Simulation summary

r²SCAN run on tetragonal La₃Ga₁₄Pb₂ (space group #139) finished: mass density = 7.15 g/cm³, cohesive energy = 3.43 eV atom⁻¹, total DOS at the Fermi energy = 0.27 per eV per atom
r2SCAN+rVV10 run on hexagonal Sc₇Sn₂N₆ (space group #194), (0001) slab finished: surface energy σ = 0.87 J/m²
HSE run on TaSbO4 (space group P21/c) finished: theoretical minimum vertical gap between the valence and conduction bands = 4.41 eV, mass density = 7.02 g/cm³; vs experimental value: TaSbO4 (stibiotantalite, Pna21): density 7.46 g/cm³; TaSbO4 (Pna21): band gap 3.7 eV (powder, diffuse reflectance)
r2SCAN+U run on tetragonal Sr₃Ru₄O₁₆ (space group #81) (remark: the magnetic order is undecided) finished: largest atomic magnetic moment = 0.81 Bohr magnetons, saturation magnetisation μ_0M_s = 0.07 T, magnitude of the spin polarisation of the Fermi-level density of states = 100 %, energy gain of the FM state over the most stable alternative spin configuration = -2 meV per magnetic atom
r²SCAN run on orthorhombic lead aluminate (space group #40) finished: atomic volume = 14.2 A^3/atom; vs experimental value: volume 14.14 Å³/atom (diffraction)
HSE run on triclinic Cs₃CuTi₂O₆ (space group #1) finished: theoretical band gap Eg = 4.37 eV
r2SCAN+rVV10 run on tetragonal Nb₃Au₂ (space group #139), (110) slab finished: work function Φ = 4.76 eV
r2SCAN+rVV10 run on cubic NbCu₃Po₄ (space group #215) (remark: with spin-orbit coupling) finished: formation energy with respect to competing phases = 89 meV per atom
HSE run on rhombohedral lutetium tungstate (space group #167) finished: theoretical minimum vertical gap between the valence and conduction bands = 6.26 eV, theoretical energy gap including spin-orbit interaction = 6.20 eV
r2SCAN+rVV10 with the RPA's correction run on cubic Al₄Sb₃As (space group #215), neutral missing Al atom finished: formation energy of a neutral Al vacancy including the random phase approximation correction = 3.79 eV
r²SCAN run on MnP-type tungsten phosphide, (210) slab finished: surface energy σ = 1.77 J/m²
r²SCAN run on orthorhombic PdPtBi₂ (space group #63), (010) slab finished: surface energy σ = 0.27 J/m²
r²SCAN run on FeCoSi2 (space group P21), (201) surface finished: surface energy σ = 2.20 J/m²
r²SCAN run on LaSmAl2O6 (space group Pmn21), (001) surface finished: surface energy σ = 1.79 J/m²
r2SCAN+rVV10 run on monoclinic Cu₂HgSiTe₂Se₂ (space group #5) finished: E_f = -0.22 eV atom⁻¹
DFT-LDA run on rhombohedral TiV₂C₂ (space group #166), neutral missing C atom, C-rich finished: defect formation enthalpy ΔHf = 2.45 eV